Simulation summary

tetragonal Cd4SrO5 in I4/m | PET-MAD-S 1.6 (machine-learned potential) (remark: without LO-TO splitting) | maximum zone-center phonon frequency (no LO-TO splitting) 439 cm-1
LaAg2GaS4 in I-4 | HSE12s (remark: without LO-TO splitting) | maximum zone-center phonon frequency (no LO-TO splitting) 348 cm-1
monoclinic La4Ga2Pb3Ge3 in C2 | r2SCAN meta-GGA (remark: without LO-TO splitting) | maximum zone-center phonon frequency (no LO-TO splitting) 228 cm-1
La4Se3O4 in Amm2, -2.4% biaxial strain in the (010) plane | DFT (PBEsol) (remark: without LO-TO splitting) | maximum zone-center phonon frequency (no LO-TO splitting) 490 cm-1
Mg3Hg2Se5 in I-4m2 | PET-MAD-S 1.6 (machine-learned potential) (remark: without LO-TO splitting) | maximum zone-center phonon frequency (no LO-TO splitting) 315 cm-1
cubic TiRh7 in Fm-3m, +1% biaxial strain in the (001) plane | r2SCAN meta-GGA (remark: without LO-TO splitting) | maximum zone-center phonon frequency (no LO-TO splitting) 254 cm-1
orthorhombic HfTi2Si6 in C222 | PET-OMat-S (machine-learned potential) (remark: without LO-TO splitting) | maximum zone-center phonon frequency (no LO-TO splitting) 373 cm-1
cubic boron monoarsenide in F-43m | DFT-LDA (remark: without LO-TO splitting) | maximum zone-center phonon frequency (no LO-TO splitting) 704 cm-1 [experiment: highest zone-centre phonon = 698 cm⁻¹ (zinc blende, single crystal, 294 K, Raman spectroscopy)]
tetragonal Ti4CuZn in P4/mmm | DFT (PBEsol) (remark: without LO-TO splitting) | maximum zone-center phonon frequency (no LO-TO splitting) 287 cm-1
monoclinic CaClI in C2/m, -1.5% uniaxial strain along [001] | PBEsol+D3 (remark: without LO-TO splitting) | maximum zone-center phonon frequency (no LO-TO splitting) 250 cm-1
rhombohedral Zr3TiS8 in R-3m, at 4 GPa | rVV10 (remark: without LO-TO splitting) | maximum zone-center phonon frequency (no LO-TO splitting) 341 cm-1
2H-tungsten telluride in P6_3/mmc, -1.6% uniaxial strain along [0001] | r2SCAN+rVV10 (remark: without LO-TO splitting) | maximum zone-center phonon frequency (no LO-TO splitting) 248 cm-1
monoclinic CuSn in P2_1/m | HSE06 hybrid DFT (remark: without LO-TO splitting) | maximum zone-center phonon frequency (no LO-TO splitting) 190 cm-1
Cs2BaCl2Br2 in I4/mmm, on the lattice of Cs2PbCl2Br2 | DFT (PBEsol) (remark: without LO-TO splitting) | maximum zone-center phonon frequency (no LO-TO splitting) 303 cm-1
GaAl3As4 in Amm2 | r2SCAN meta-GGA (remark: without LO-TO splitting) | maximum zone-center phonon frequency (no LO-TO splitting) 386 cm-1
RbGaC2O6 in R-3 | DFT (PBEsol) (remark: without LO-TO splitting) | maximum zone-center phonon frequency (no LO-TO splitting) 1402 cm-1
rhombohedral HfNbMo3 in R3m | DFT (PBEsol) (remark: without LO-TO splitting) | maximum zone-center phonon frequency (no LO-TO splitting) 233 cm-1
VRuCoSi3 in R3m, -2% biaxial strain in the (0001) plane | SevenNet-0 (machine-learned potential) (remark: without LO-TO splitting) | maximum zone-center phonon frequency (no LO-TO splitting) 315 cm-1
tetragonal Be2SeTe in I-42d | MACE-MPA-0+D3(BJ) (machine-learned potential) (remark: without LO-TO splitting) | maximum zone-center phonon frequency (no LO-TO splitting) 574 cm-1
rhombohedral RbCd2BO3BrCl in R3 | DFT (PBEsol) (remark: without LO-TO splitting) | maximum zone-center phonon frequency (no LO-TO splitting) 1229 cm-1
Cr7Ge in Pm-3, -1% biaxial strain in the (001) plane | PET-OMat-S (machine-learned potential) (remark: without LO-TO splitting) | maximum zone-center phonon frequency (no LO-TO splitting) 326 cm-1
BeCu2SiS4 in I-42m, +3% biaxial strain in the (100) plane | DFT (PBEsol) (remark: without LO-TO splitting) | maximum zone-center phonon frequency (no LO-TO splitting) 560 cm-1
monoclinic YAlI4 in C2/m | DFT-LDA (remark: without LO-TO splitting) | maximum zone-center phonon frequency (no LO-TO splitting) 208 cm-1
monoclinic YScGe2O7 in C2 | DFT (PBEsol) (remark: without LO-TO splitting) | maximum zone-center phonon frequency (no LO-TO splitting) 879 cm-1
hexagonal La2PdCuGe2 in P-6m2 | rev-vdW-DF2 (remark: without LO-TO splitting) | maximum zone-center phonon frequency (no LO-TO splitting) 219 cm-1
tetragonal Rb3VO4 (rubidium orthovanadate) in I-42m | DFT (PBEsol) (remark: without LO-TO splitting) | maximum zone-center phonon frequency (no LO-TO splitting) 810 cm-1
YHBrI in P63mc | rev-vdW-DF2 (remark: without LO-TO splitting) | maximum zone-center phonon frequency (no LO-TO splitting) 1010 cm-1
Mg2HgGe in Fm-3m | DFT (PBEsol) (remark: without LO-TO splitting) | maximum zone-center phonon frequency (no LO-TO splitting) 200 cm-1
tetragonal Ca2Ag2SeTeF2 in P4mm | r2SCAN meta-GGA (remark: without LO-TO splitting) | maximum zone-center phonon frequency (no LO-TO splitting) 294 cm-1
RhPt2Sn in P4/mmm, +2.4% uniaxial strain along [110], other dimensions held | HSE06 hybrid DFT (remark: without LO-TO splitting) | maximum zone-center phonon frequency (no LO-TO splitting) 199 cm-1
monoclinic Co2Fe in C2/c | MEAM (force field) (remark: without LO-TO splitting) | maximum zone-center phonon frequency (no LO-TO splitting) 302 cm-1
Cs2MnCl4Br2 in I4/mmm | DFT (PBEsol) (remark: without LO-TO splitting) | maximum zone-center phonon frequency (no LO-TO splitting) 337 cm-1